First-principles data

clinoenstatite-type MgGeO₃; HSE; calculated Eg^dir: 4.73 eV [measured: MgGeO3 (Pbca): optical gap 5.68 eV (polycrystal, 295 K, diffuse reflectance)]
tetragonal Ag₂CuNbTe₄ (space group P4̄2m); an optimally tuned hybrid (PBE-based); tuned fraction of short-range exact exchange: 23.7 %; ⟨r²⟩ − ⟨r⟩² of the Wannier function used for tuning: 3.31 Å²
tetragonal CsK(OH)₂ (space group I4/mcm); r2SCAN+rVV10; magnetization M: 0.00 μ_B/atom
(001)-oriented tetragonal LaCoSb₂ surface (space group P4/nmm); r²SCAN; surface formation energy: 0.87 J m-2
rock-salt ZnO (space group Fm-3m); r²SCAN; ΔEf: -1.53 eV/atom [measured: ZnO (zincite, P63mc): formation enthalpy -1.805 eV/atom (298 K)]
monoclinic CrP₃O₉ (space group Cc); HSE; calculated Eg^dir: 5.21 eV; density ρ: 2.99 g/cc; formation energy ΔEcp relative to the most competing phases: 20 meV/atom
PbF2 (space group Fm-3m), temperature: 300, carriers: electrons, doping: 19; AMSET in r2SCAN with spin-orbit coupling; AMSET electron drift mobility at T = 300 K: 7 cm2/V·s; AMSET-predicted Seebeck coefficient α at 300 K for 10¹⁹ cm⁻³ electron doping: -351 uV/K; (S²σ)_max (n-type, T = 300 K, AMSET): 21.8 μW/(cm K²)
monoclinic GaV₃O₉ (space group Cc); r2SCAN+U+rVV10; volume per atom: 14.4 Å³ per atom
cubic CeN (space group Fm3̄m); LDA; volume per atom: 15.2 Å³ per atom [measured: volume 15.73 Å³/atom (diffraction)]
tetragonal Ta₂Co (space group I4/mcm); r²SCAN; ΔEf: -0.18 eV/atom
cubic Tm₂O₃; r²SCAN; rigidity modulus: 75 GPa; elastic modulus (E): 196 GPa [measured: shear modulus 69.4 GPa (on a polycrystal), Young's modulus 185 GPa (polycrystal, compiled measured moduli)]
TaVNi (space group Amm2), (213) surface, no spin; r²SCAN; surface formation energy: 2.88 J m-2
(031̄)-oriented triclinic Cu₁₃Ga₂ surface (space group P1̄); r²SCAN; workfunction: 4.84 eV
orthorhombic Ti₅GeSi₂ (space group Cmcm); r²SCAN; ΔEf: -0.79 eV/atom
hexagonal Ba₄Nb₂O₉ (space group P6₃/m); r²SCAN; magnetization M: 0.00 μ_B/atom
tetragonal spinel Mn₂TiO₄; r2SCAN+U; ΔEf: -2.59 eV/atom [measured: formation enthalpy -1750 kJ/mol (tetragonal, 298 K)]
(111)-oriented tetragonal Cu₄MnSe₄ surface (space group I4̄2m); r²SCAN; surface formation energy: 0.45 J m-2
BaSm2NiO5 (space group Immm); r2SCAN+U (remark: 4f moments left out); magnetization M: 0.00 μ_B/atom
TiTaN (space group P3m1), (0001) surface; r²SCAN; surface formation energy: 3.03 J m-2
(110)-oriented tetragonal SrIr₄B₄ surface (space group P4₂/n); r²SCAN; surface formation energy: 1.58 J m-2
dolomite CaMg(CO3)2 (space group R-3); diffusion Monte Carlo on cohesion (with LDA's fixed nodes); DMC atomization energy per atom: 5.86 eV/atom
rhombohedral AcGaO₃ (space group R3̄c); HSE; calculated Eg^dir: 4.98 eV
orthorhombic Ag₂FeSnSe₄ (space group Pmn2₁); r2SCANh; electronic band gap (r2SCANh hybrid meta-GGA): 0.96 eV; difference between the direct and fundamental band gaps (r2SCANh): 0.00 eV
orthorhombic NiIrSi (space group Pnma); r²SCAN; rigidity modulus: 78 GPa; elastic modulus (E): 212 GPa